{"formula": "Sn2CdPbSe4", "sg": "Pm", "case": "neutral vacant Sn site (site 2 of 2), vs. pure elements, 32 atoms/cell", "xc": "r²SCAN", "remark": "doubtful: it includes the strain energy of another functional's geometry", "defect formation enthalpy ΔHf [eV]": 0.34}
{"formula": "Ba2Mg2Sb2O", "sg": "P63/mmc", "case": "neutral Mg vacancy, 42-atom cell, from the pure elements", "xc": "WC", "remark": "doubtful: it includes the strain energy of another functional's geometry", "defect formation enthalpy ΔHf [eV]": 3.06}
{"formula": "(11-20)-oriented MgRbSbBr6 surface", "sg": "P312", "case": "t_film = 14.1 Å", "xc": "HSE", "calculated band gap [eV]": 3.73}
{"formula": "In5Ir2Ba", "sg": "Immm", "xc": "r²SCAN", "atomic volume [A^3/atom]": 24.4}
{"formula": "(11-20)-oriented BiLuO2 surface", "sg": "R-3m", "case": "t_film = 5.1 Å", "xc": "r²SCAN", "surface energy σ [J/m^2]": 1.07}
{"formula": "Cd4Se3Te", "sg": "P3m1", "case": "neutral Cd interstitial, vs. pure elements, 48 atoms/cell", "xc": "HSE", "remark": "doubtful: it includes the strain energy of another functional's geometry", "defect formation enthalpy ΔHf [eV]": 1.92}
{"formula": "AlNi4Y2Si3", "sg": "P-4m2", "xc": "HSE", "electronic density of states near the Fermi level (within about 0.4 eV) [states/eV per atom]": 0.438}
{"formula": "TiZrTe4", "sg": "C2/m", "xc": "r²SCAN+D3(BJ)", "electronic density of states near the Fermi level (within about 0.4 eV) [states/eV per atom]": 0.377}
{"formula": "CoPS", "sg": "Pca2_1", "case": "Pt-on-Co substitution, 1 out of 8", "xc": "r²SCAN", "lattice constant a [Å]": 5.454, "cell length b [Å]": 5.477, "c [Å]": 5.445, "⟨dNN⟩ (dopant site, 6-fold coordination) [Å]": 2.385, "change in average atomic volume [%]": 3.012}
{"formula": "(1 1 0)-oriented Cu3NiCo surface", "sg": "I4mm", "case": "t_film = 3.5 Å", "xc": "HSE", "remark": "doubtful: the cells may be in different spin or electronic states, so their differences needn't come from the stated change", "magnetic moment [μB/atom]": 0.58}
{"formula": "B20 FeGe", "sg": "P213", "xc": "GGA-PBEsol", "electronic density of states near the Fermi level (within about 0.4 eV) [states/eV per atom]": 0.866, "spin polarization near the Fermi level [%]": -45.53, "largest atomic spin magnetic moment [μ_B]": 1.115, "experiment": "ordered moment 1 μB (for Fe)"}
{"formula": "FeBi2HfO6", "sg": "P21/c", "case": "Pb substituting for Bi, 1 in 8", "xc": "HSE", "M_tot per cell [μ_B]": 17, "largest atomic spin magnetic moment [μ_B]": 4.168}
{"formula": "(0 1 0)-oriented Ga2CaSr2Ge2 surface", "sg": "Immm", "case": "t_film = 11.6 Å", "xc": "r²SCAN-L", "work function Φ [eV]": 3.42}
{"formula": "V2Sr3O8", "sg": "R-3m", "xc": "DSH", "calculated widest gap in the density of states around EF [eV]": 7.257, "calculated ε(lowest unoccupied) − ε(highest occupied) [eV]": 7.257, "experiment": "band gap 3.45 eV (powder, 295 K, UV-visible diffuse reflectance)"}
{"formula": "Pb8SeSTe6", "sg": "P-1", "xc": "GFN1-xTB (tight binding)", "transverse sound velocity vt of the polycrystalline aggregate [km s⁻¹]": 2.301, "Debye characteristic temperature from elastic data [K]": 250.1}
{"formula": "(0 1 0)-oriented CaRbBrI2 surface", "sg": "P2_1/m", "case": "t_film = 9.2 Å", "xc": "PBEsol+D3(BJ)", "calculated band gap [eV]": 3.48}
{"formula": "Sb2S3", "sg": "P2_1/m", "xc": "DFT-LDA", "orientationally averaged effective hole mass (harmonic average) [mₑ]": 0.552}
{"formula": "Sn2MgCaP4O16", "sg": "C2/m", "xc": "GGA-PBEsol", "median optical excitation energy [eV]": 10.87, "ΔE_mix vs. C2/m CaSnP2O8 and C2/m MgSnP2O8 [meV/atom]": 17.76}
{"formula": "(11-20)-oriented GaPd2Ba surface", "sg": "R-3m", "case": "t_film = 6.6 Å", "xc": "r²SCAN", "work function Φ [eV]": 3.16}
{"formula": "La6GeP2Te3", "sg": "P-1", "case": "neutral vacant Te site (site 1 of 2), vs. pure elements, 36 atoms/cell", "xc": "DFT-LDA", "defect formation enthalpy ΔHf [eV]": 3.96}
{"formula": "Ag2GaAlO4", "sg": "I-4", "case": "neutral Ag vacancy (site 2 of 2), 32-atom cell", "xc": "BEEF-vdW", "calculated widest gap in the density of states around EF [eV]": 0.919, "calculated ε(lowest unoccupied) − ε(highest occupied) [eV]": 0.000}
{"formula": "Pt2MoSi3", "sg": "Pmc2_1", "case": "Ir-on-Pt substitution (10-fold site), 1 out of 8", "xc": "DFT-LDA", "electronic density of states near the Fermi level (within about 0.4 eV) [states/eV per atom]": 0.203}
{"formula": "SnPdAu2", "sg": "I-4m2", "xc": "GGA-PBEsol", "Debye characteristic temperature from elastic data [K]": 148.4}
{"formula": "Ga6CuPd5", "sg": "Cmmm", "xc": "GGA-PBEsol", "lowest optical-branch frequency at the BZ center (negative for an imaginary mode) [cm^-1]": 14.23}
{"formula": "(1 0 1)-oriented L10 IrV surface", "sg": "P4/mmm", "case": "t_film = 4.4 Å", "xc": "PET-OMat-S (machine-learned potential)", "surface energy σ [J/m^2]": 2.19}
{"formula": "ZnMnIn2F6", "sg": "Fm-3m", "case": "Cd-on-Zn substitution, 1 out of 4", "xc": "r²SCAN+rVV10", "M_tot per cell [μ_B]": 20, "largest atomic spin magnetic moment [μ_B]": 4.403}
{"formula": "Cu6Y6TeSe2", "sg": "P-62m", "xc": "PET-OMAD-S (machine-learned potential)", "atomic volume [A^3/atom]": 21.4}
{"formula": "TiPd2Sn", "case": "(100) film, about 8 Å thick ({110} on the underlying tetragonal axes), with Rh for the outermost Pd", "xc": "HISS", "electronic density of states near the Fermi level (within about 0.2 eV) [states/eV per atom]": 0.441, "spin polarization near the Fermi level [%]": 16.85, "largest atomic spin magnetic moment [μ_B]": 1.510}
{"formula": "M-fergusonite NbLuO4", "case": "P-on-O substitution (4-fold site), doped with 3.12% phosphorus", "xc": "HSE", "calculated widest gap in the density of states around EF [eV]": 1.819, "calculated ε(lowest unoccupied) − ε(highest occupied) [eV]": 1.819, "M_tot per cell [μ_B]": 1, "largest atomic spin magnetic moment [μ_B]": 0.416}
{"formula": "(0 1 0)-oriented PtCs4O4 surface", "sg": "C2/m", "case": "t_film = 9.9 Å", "xc": "SG4", "remark": "doubtful: it includes the strain energy of another functional's geometry", "surface energy σ [J/m^2]": 0.40}
{"formula": "VHgO3", "sg": "P-1", "xc": "HSE06+D3(BJ)", "atomic volume [A^3/atom]": 14.3}
{"formula": "InAu2Sb", "sg": "R-3m", "xc": "PET-MAD-S 1.6 (machine-learned potential)", "atomic volume [A^3/atom]": 22.8}